Lattice constant a: theory against experiment

### MgLa2Ni2 (P4/mbm)
| source | value | notes |
|---|---|---|
| DFT (PBEsol) | 7.49 Å | calculated |
| DFT (PBE) | 7.589 Å | calculated |
| lab | 7.645 Å | X-ray diffraction |

### Y3MnAu5 (R-3)
| source | value | notes |
|---|---|---|
| DFT (PBEsol) | 8.405 Å | calculated |
| DFT (PBE) | 8.552 Å | calculated |
| lab | 8.49 Å | 293 K, diffraction |

### PuOBr (P4/nmm)
| source | value | notes |
|---|---|---|
| DFT (PBEsol) | 3.891 Å | calculated |
| lab | 4.01 Å | PbFCl type |
| lab | 4.014 Å | - |

### Sr2Cu6P5 (I4/mmm)
| source | value | notes |
|---|---|---|
| DFT (r2SCAN) | 4.093 Å | calculated |
| DFT (PBE) | 4.113 Å | calculated |
| lab | 4.116 Å | 293 K, diffraction |